Simulation summary

With r2SCAN meta-GGA, we obtain for La4Rh2Sn (space group Cc) an average volume per atom of 28 Å3/atom.
With r2SCAN meta-GGA, we obtain for CoInSn (space group F-43m) an average volume per atom of 19 Å3/atom.
With r2SCAN meta-GGA, we obtain for MgHf2Zr2 (space group Cmcm) an average volume per atom of 23 Å3/atom.
Calculations on Cs2VO(P2O7) (space group Pnma) with r2SCAN+U yield an average volume per atom of 18 Å3/atom. Experimentally, it has a volume of 17.62 Å³/atom (diffraction).
Calculations on HgVSbI6 (space group P312) with r2SCAN+U+rVV10 yield an average volume per atom of 38 Å3/atom.
Calculations on Sr2Rh2Al (space group C2/c) with r2SCAN meta-GGA yield an average volume per atom of 23 Å3/atom.
Calculations on SrMnF6 (space group P-31c) with r2SCAN+U yield an average volume per atom of 14 Å3/atom.
With r2SCAN+U+rVV10, we obtain for YMnCl6 (space group C2) an average volume per atom of 26 Å3/atom.